DFT results

BiAl(BO3)2 (R-3, rhombohedral), reaction: cathode_Li
functional: the RPA on a reaction (on r2SCAN's orbitals, with some energies from r2SCAN)
remark: from its rivals
average potential for lithium uptake down to 1.5 V in the random phase approximation: 2.62 V

tetragonal HfPd$_7$As$_2$ (No. 139)
functional: r2SCAN+rVV10
net magnetization: 0.00 Bohr magnetons per atom

Cu9S5 (R-3m), (01-15) surface
functional: PBEsol
surface energy: 0.13 J/m^2

Tb2Rh9B6 (P6/mmm)
functional: r2SCAN
shear strain at maximum shear stress: 18 %
peak shear stress of the perfect crystal on (001) along the a axis: 13.2 GPa

orthorhombic Ti$_6$MnRu$_5$ (No. 71)
functional: r2SCAN
net magnetization: 0.00 Bohr magnetons per atom

tetragonal RhAu$_8$(411) surface (No. 139)
functional: r2SCAN
surface energy: 1.06 J/m^2

4H-BaRuO$_3$ (No. 194)
functional: r2SCAN
shear modulus: 61 GPa
Young's modulus E: 155 GPa

Ti2NbPd (Fm-3m)
functional: r2SCAN
cell volume per atom: 16.0 Å³/atom

montroydite (HgO)
functional: r2SCAN
cell volume per atom: 16.7 Å³/atom
measured: volume 16.07 Å³/atom (diffraction)

rhombohedral Bi$_6$TaO$_{12}$ (No. 148)
functional: r2SCAN
net magnetization: 0.00 Bohr magnetons per atom

ferroelectric LiTaO$_3$
functional: HSE06
calculated direct band gap: 5.46 eV
calculated electronic band gap E$_g$ with SOC included: 5.31 eV
measured: smallest direct gap 4.9 eV (298 K), band gap 4.8 eV (powder, UV-vis diffuse reflectance)

beta-ZrNI
functional: r2SCAN+rVV10
crystal density: 6.10 g/cc
energy relative to the most stable decomposition products: 13 meV per atom
atomisation energy per atom: 5.73 eV atom⁻¹
measured: ZrNI (FeOCl type, Pmmn): density 5.31 g/cm³ (X-ray density, X-ray powder diffraction)